DFT results

1. K (Im-3m), (110) surface, 14.8 Å film: PBE DOS within ~0.2 eV of EF 0.824 states/eV per atom
2. monoclinic ordered In₀.₅Ga₀.₅P (Cm, #8): PBEsol (remark: doubtful) me* 0.22 m_0 [measured: In0.5Ga0.5P (alloy, F-43m): electron mass = 0.092 m_e (film, optically detected cyclotron resonance)]
3. hexagonal ScCu₂N₂Cl (P6̄m2, #187): PBEsol volume per atom 13 Å3/atom
4. AuBr (P42/ncm): LDA calculated electronic band gap 1.4 eV
5. orthorhombic titanium niobium silicide (TiNbSi₂) (Immm, #71), As at the Si position (AsSi), under +0.5% of biaxial strain in the (001) plane (on the ordered crystal's own axes), 6.25% As: PBEsol unit cell dimension a 3.554 Å, unit-cell parameter b 4.497 Å, c lattice constant 7.471 Å, mean dopant–neighbour distance over the 12 closest atoms 2.852 Å, ΔV_atom/V_atom 0.056 %
6. Hf3Zr2N5 (R-3m), neutral Zr vacancy, 30-atom cell, from the pure elements: PBEsol (remark: doubtful: it includes the strain energy of another functional's geometry) defect formation energy 3.5 eV
7. orthorhombic ordered Ga₀.₂₅Al₀.₇₅P₀.₇₅As₀.₂₅ (Pmm2, #25), neutral Al monovacancy (VAl) (site 3 of 3), 32-atom cell, from the pure elements: PBEsol+D3(BJ) (remark: doubtful: it includes the strain energy of another functional's geometry) defect formation energy 4.4 eV
8. trigonal SnGe₂SeTe₂ (P3m1, #156): PBEsol unit cell dimension a 4.173 Å, c lattice constant 10.45 Å, crystal density 6.304 g cm⁻³, ⟨dNN⟩ 2.841 Å, smallest interatomic separation 2.838 Å
9. hexagonal tungsten sulfide (WS₂) (P6₃/mmc, #194), two-dimensional structure, 2 layers: vdW-DF E_vac − E_VBM 5.6 eV [measured: WS2 (R3m): ionisation energy = 5.74 eV (film, 1 layer)]
10. orthorhombic barium strontium cadmium oxide (Ba₃Sr₂CdO₆) (Pmmm, #47): PBEsol (remark: doubtful: the cell and its end members may not have kept one structure) mixing enthalpy with respect to Pmmm Sr₅CdO₆ and Pmmm Ba₅CdO₆ 53.56 meV per atom
11. Td-WTe₂, neutral Te monovacancy (VTe) (site 3 of 4), 24-atom cell: PBE+D3(BJ) mean radial displacement of the defect's first coordination shell (positive outward) -0.045 Å, greatest distance moved by any host atom 0.537 Å
12. trigonal LaLuO₂S (P3m1, #156), Sr at the La position (SrLa), under +1.5% of biaxial strain in the (0001) plane (on the ordered crystal's own axes), 1 in 7: PBE unit cell dimension a 4.024 Å, c lattice constant 7.911 Å, mean dopant–neighbour distance over the 3 closest atoms 2.572 Å, ΔV_atom/V_atom 0.118 %
13. In2GaSbAs2 (P3m1), neutral Ga vacancy (next to 1 As and 3 Sb), 48-atom cell: HSE06 calculated E_gap (HOMO-LUMO) 0.000 eV
14. monoclinic Cs₂BiSbO₄ (C2, #5): PBE calculated widest gap in the density of states around EF 2.297 eV, calculated E_gap (HOMO-LUMO) 2.297 eV
15. trigonal ordered ZnS₀.₅Se₀.₅ (P3m1, #156), (112̄0) surface, 3.9 Å film: r2SCAN+D3(BJ) conduction band minimum below the vacuum level 3.0 eV
16. SiGe15 (P3m1), Bi substituting for Ge (site 2 of 15), 2.22% Bi: PBEsol unit cell dimension a 4.030 Å, c lattice constant 26.36 Å, mean dopant–neighbour distance over the 4 closest atoms 2.712 Å, ΔV_atom/V_atom 1.911 %
17. trigonal ordered W₀.₅Mo₀.₅SeS (P3m1, #156): GFN1-xTB (tight binding) bulk modulus B0 56 GPa
18. tetragonal RhPt intermetallic (P4/mmm, #123), (110) surface, 5.8 Å film: PBE DOS within ~0.2 eV of EF 1.803 states/eV per atom
19. monoclinic ordered Mo₀.₅W₀.₅Te₂ (C2/m, #12), two-dimensional structure, 1 layer: r2SCAN+rVV10 E_vac − E_VBM 5.0 eV
20. Bi₅SbTe₉, neutral Bi-on-Te antisite (BiTe) (site 7 of 9) in a sheet, 30-atom cell, from the pure elements: rev-vdW-DF2 (remark: doubtful: it includes the strain energy of another functional's geometry) defect formation energy 1.1 eV
21. LaSi2TaO8 (I-4m2): revPBE (remark: doubtful) me* 2.33 m_0
22. trigonal Hg₆SSe₂Te₃ (P3m1, #156), neutral Hg monovacancy (VHg) (site 6 of 6), 36-atom cell: r2SCAN mean radial displacement of the defect's first coordination shell (positive outward) -0.161 Å, greatest distance moved by any host atom 0.290 Å
23. tetragonal cadmium lead selenide (CdPbSe₂) (P4/mmm, #123): PET-OMAD-S (machine-learned potential) ΘD (elastic) 203.7 K
24. GeSiO4 (Pc), neutral O vacancy (site 1 of 4), 24-atom cell: LDA calculated widest gap in the density of states around EF 4.432 eV, calculated E_gap (HOMO-LUMO) 4.432 eV